Computed values

With DFT (PBEsol), we obtain for GaAl3S6 (space group R-3) a volume per atom of 18 Å3/atom. With DFT (PBEsol), we obtain for HfRhGe (space group P-62m) (+3% equibiaxial strain in (10-10)) a volume per atom of 17 Å3/atom. Calculations on Ba2ZrPbO6 (space group Fm-3m) with PET-OMat-S (machine-learned potential) yield a volume per atom of 16 Å3/atom. Calculations on InGaSe2Te (space group P3m1) with DFT-LDA yield a volume per atom of 24 Å3/atom. With DFT (PBEsol), we obtain for MgHfS3 (space group P4mm) a volume per atom of 25 Å3/atom. With SevenNet-l3i5 (machine-learned potential), we obtain for AgReO4 (space group I4_1/a) a volume per atom of 15 Å3/atom. Experiment gives it a volume of 14.18 Å³/atom (297 K, diffraction). Calculations on SnSiGe2 (space group Fmm2) with PET-OMAD-S (machine-learned potential) yield a volume per atom of 26 Å3/atom. Calculations on Hg3Zn3SSe5 (space group P3m1) with RPBE yield a volume per atom of 27 Å3/atom. With rev-vdW-DF2, we obtain for Ge4SSe3 (space group Pm) (+1% uniaxial strain along [001]) a volume per atom of 23 Å3/atom. Calculations on InGa2Sb3 (space group P3m1) (at 1.5 GPa) with DFT (PBEsol) yield a volume per atom of 30 Å3/atom. With DFT (PBEsol), we obtain for Pb2HfTiS6 (space group Amm2) a volume per atom of 24 Å3/atom. Calculations on GeSi3C4 (space group P3m1) with PET-OMat-S (machine-learned potential) yield a volume per atom of 11 Å3/atom. Calculations on Fe3Co2Ni7 (space group Amm2) (+1% uniaxial deformation along [001]) with MEAM (force field) yield a volume per atom of 11 Å3/atom. Calculations on ZrPdSi2 (space group Pmc2_1) with PET-MAD-S 1.6 (machine-learned potential) yield a volume per atom of 16 Å3/atom. Calculations on In (space group Cmce) with DFT-LDA yield a volume per atom of 27 Å3/atom. In experiments on In (I4/mmm), the volume is 25.49 Å³/atom (diffraction). With DFT (PBEsol), we obtain for KLaTi2O6 (space group Amm2) a volume per atom of 12 Å3/atom. With MACE-MPA-0 (machine-learned potential), we obtain for Cd4SSe2Te (space group P3m1) a volume per atom of 31 Å3/atom. Calculations on BiSbSe2Te (space group R3m) with SevenNet-0+D3(BJ) (machine-learned potential) yield a volume per atom of 29 Å3/atom. With DFT (PBE), we obtain for Hf2ZrTiO8 (space group I-42m) a volume per atom of 11 Å3/atom. With DFT (PBEsol), we obtain for Al2B3N4P (space group Cm) a volume per atom of 9 Å3/atom. Calculations on VNb2TaC4 (space group R3m) (+0.5% uniaxial deformation along [0001]) with MACE-MPA-0 (machine-learned potential) yield a volume per atom of 11 Å3/atom. Calculations on Li4In2GaAs (space group R-3m) (-0.8% uniaxial strain along [11-20]) with DFT (PBEsol) yield a volume per atom of 17 Å3/atom. With LAK, we obtain for Ba3Ca3GaBiO2 (space group P-4m2) a volume per atom of 28 Å3/atom. Calculations on TiTa2 (space group P-3m1) with DFT (PBEsol) yield a volume per atom of 17 Å3/atom. Calculations on Cu (space group Fm-3m) with DFT (PBE) yield a volume per atom of 12 Å3/atom. Measurements on it find a volume of 11.81 Å³/atom (diffraction). With SevenNet-l3i5 (machine-learned potential), we obtain for Pb4SnSe5 (space group I4/mmm) a volume per atom of 30 Å3/atom. Calculations on HgZnSe2 (space group P3m1) with DFT-LDA yield a volume per atom of 25 Å3/atom. Calculations on PdCd3 (space group Pm-3m) with DFT (PBEsol) yield a volume per atom of 18 Å3/atom. Calculations on Mo3TlTe3 (space group P63/m) (-2.4% uniaxial strain along [0001]) with DFT (PBEsol) yield a volume per atom of 25 Å3/atom. As measured, unstrained Mo3TlTe3 (P63/m) has a volume of 25.20 Å³/atom (diffraction). With r2SCAN+rVV10, we obtain for InAlP2 (space group P-4m2) a volume per atom of 23 Å3/atom. With r2SCAN meta-GGA, we obtain for 4H-SiC (space group P6_3mc) (+2.4% equibiaxial strain in (0001)) a volume per atom of 11 Å3/atom. In the lab, unstrained SiC (R3m) shows a volume of 10.36 Å³/atom (diffraction). Calculations on Ba2ZrSnO6 (space group Fm-3m) (external pressure of 1.5 GPa) with MACE-MPA-0 (machine-learned potential) yield a volume per atom of 15 Å3/atom.